Computed values

wurtzite zinc monoxide (uniaxial strain ε = +1% along [11-20]) was studied in HSE06@PBE, where its calculated smallest direct gap equals 2.428 eV. Experiment gives unstrained ZnO (wurtzite, P63mc) a band gap of 3.2 eV.
Within GLLB-SC, wurtzite gallium mononitride (under 6 GPa) is found to have a calculated band gap of 3.20 eV. Experiment gives GaN (wurtzite, P63mc) at ambient pressure a band gap of 3.4 eV (at Γ).
Within vdW-DF2, TiMo2Si2C5 (space group R3m, No. 160) is found to have a formation energy of -0.05 eV/atom.
Within DFT-PBE, alpha-quartz silicon(IV) oxide (space group P3221, No. 154) (remark: doubtful: it includes the strain energy of another functional's geometry) is found to have a formation energy of -2.79 eV/atom. In experiments on it, the formation enthalpy is -910.6 kJ/mol (298.15 K, CODATA key value).